* ordered W₀.₅Mo₀.₅Si (P4mm): hybrid DFT (HSE06) calculated bandgap 0.00 eV
* Pt₂B(010) slab (Fddd), thickness t = 10.7 Å: rVV10 calculated bandgap 0.00 eV
* Sc2Pd4ZnIn (R-3m), (10-10) surface, 3.9 Å film: DFT-PBEsol calculated bandgap 0.00 eV
* potassium astatide (Fm3̄m): r²SCAN+D3(BJ)-ATM calculated bandgap 3.64 eV
* RhPd₂In₆ (P3̄m1): hybrid DFT (HSE06) calculated bandgap 0.00 eV
* Au₃In₂Bi(010) slab (Cmcm), thickness t = 3.8 Å: hybrid DFT (HSE06) calculated bandgap 0.00 eV
* Co₂CuAl₃(101) slab (P4/mmm), thickness t = 5.4 Å: hybrid DFT (HSE06) calculated bandgap 0.00 eV
* manganese aluminum(100) slab (Pmma), thickness t = 21.3 Å: PBEsol+DMFT calculated bandgap 0.00 eV
* La6As3BiSb2 (C2/m): hybrid DFT (HSE06) calculated bandgap 0.00 eV
* americium diiodide(001) slab (P2₁/c), thickness t = 11.4 Å: DFT-PBEsol calculated bandgap 0.79 eV
* Y₃Cu₄Si₂(001) slab (C2/m), thickness t = 15.3 Å: DFT-PBEsol calculated bandgap 0.00 eV
* Ta₄In (I4/m): DFT (r2SCAN) calculated bandgap 0.00 eV
* Ba₂SrGa(110) slab (P4/mmm), thickness t = 14.5 Å: hybrid DFT (HSE06) calculated bandgap 0.00 eV
* BaPt₂InSn(010) slab (P2₁/m), thickness t = 7.0 Å: hybrid DFT (HSE06) calculated bandgap 0.00 eV
* Pd₂SnP(100) slab (Pnma), thickness t = 13.8 Å: hybrid DFT (HSE06) calculated bandgap 0.00 eV
* Ba₂Pd₆GaAl(112̄0) slab (R3̄), thickness t = 13.3 Å: hybrid DFT (HSE06) calculated bandgap 0.00 eV
* Mn₃Ga₂Al(100) slab (Cmmm), thickness t = 5.7 Å: HISS calculated bandgap 0.00 eV
* LiInF₃, film with its surfaces parallel to the (001) planes, slab thickness of about 13 Å, indexed in the ordered cell, In atoms nearest the surface replaced with Ga: HISS+SOC calculated bandgap 0.00 eV
* MgRh2Si (Cmcm), (001) surface, 14.0 Å film: HISS calculated bandgap 0.00 eV
* LaScAgGa (F-43m), (110) surface, 7.6 Å film: r²SCAN+SOC calculated bandgap 0.00 eV
* Ti₃SnC(100) slab (P4/mbm), thickness t = 5.9 Å: DFT (LDA) calculated bandgap 0.00 eV
* AgIn₈(100) slab (I4/mmm), thickness t = 19.6 Å: r²SCAN+rVV10 calculated bandgap 0.00 eV
* TiAl₃N₄ (I4/mmm): HSE03 calculated bandgap 0.00 eV
* TaCo2Al5 (I4/mmm): HSE03 calculated bandgap 0.00 eV
* Ca₂NbN₃ (C2/c): TASK calculated bandgap 2.01 eV
* V₁₁Co (Immm): hybrid DFT (HSE06) calculated bandgap 0.00 eV
* Ca2VO4 (Pbam), (010) surface, 4.6 Å film: PBEsol+DMFT calculated bandgap 0.97 eV
* orthorhombic CsAgCl₂(001) slab, thickness t = 11.1 Å: hybrid DFT (HSE06) calculated bandgap 4.13 eV [measured: bulk CsAgCl2 (Cmcm): optical gap 4.17 eV (powder, UV-vis spectrum)]
* Ga₂AlAs₃(100) slab (C2), thickness t = 6.0 Å: hybrid DFT (HSE06) calculated bandgap 0.87 eV
* In₄AlPSb₄ (Imm2): DFT (r2SCAN) (remark: doubtful: the gap is so narrow that the bands may be crossed or inverted) calculated bandgap 0.14 eV
* RbCaF3 (P4/mbm), (101) surface, 14.5 Å film: HISS calculated bandgap 8.37 eV [measured: bulk RbCaF3 (perovskite, Pm-3m): band gap 10.8 eV (impurity luminescence excitation spectrum)]
* LiPoO₂Br(001) slab (P2₁/m), thickness t = 7.2 Å: DFT-PBEsol calculated bandgap 1.71 eV